Simulation summary

moissanite-6H (SiC), +3% equibiaxial strain in (0001) | WC | directionally averaged hole effective mass (harmonic mean) 0.513 mₑ [observed: unstrained SiC (6H, P63mc): hole mass 1 m_e (single overall value)]
SrHfO3 (space group P4/mbm) | PBE0@PBE | calculated lowest direct band-gap energy E_dir 6.401 eV [observed: SrHfO3 (Pnma): band gap 6.1 eV (film, spectroscopic ellipsometry)]
AlAu₂ (space group P6₃/mmc) | PBE+D4 | enthalpy of formation -0.3 eV per atom [observed: AlAu2 (γ): formation enthalpy -104.7 kJ/mol]
spinel In₂MgO₄ (space group Fd3̄m) | GGA-PBE | V/N 13 Å3/atom
RbTlO (space group P4/nmm) | revPBE+D3(BJ) (remark: doubtful: it relaxed to a cell whose proportions differ from the given one's by over 8%; without LO-TO splitting) | highest Γ-point phonon frequency 506 cm^-1
AgCo₃ (space group Pmmm) | GGA-PBE | magnetization M 1.2 μB/atom
Ni₂PtPd (space group Cmmm), constrained to the FePtNi₂ lattice | DFT-LDA | near-Fermi-level density of states (DOS, window half-width ≈ 0.2 eV) 1.612 states/eV per atom | mean Fermi speed 2.610 10⁵ m/s | spin polarization around the Fermi energy -51.49 % | largest atomic spin magnetic moment 0.638 μ_B
NdIr3B2 (space group P6/mmm), +1.2% uniaxial strain along [11-20] | DFT-LDA | magnetization M 0.6 μB/atom
SnPbGe₂ (space group R3m) | WC | near-Fermi-level density of states (DOS, window half-width ≈ 0.2 eV) 0.137 states/eV per atom
KAg2PS4 (space group I-42m) | r2SCAN+D3(BJ) | directionally averaged hole effective mass (harmonic mean) 0.574 mₑ
GeSSe, sheet, constrained to the SnSSe lattice | r²SCAN (remark: doubtful) | ionisation energy 6.6 eV
PbTa2O6 (space group Pnma), +0.8% uniaxial strain along [001] | PET-OMAD-S (machine-learned potential) | strain energy per atom 0.394 meV/atom | applied uniaxial stress (σ > 0 for tension) 1.177 GPa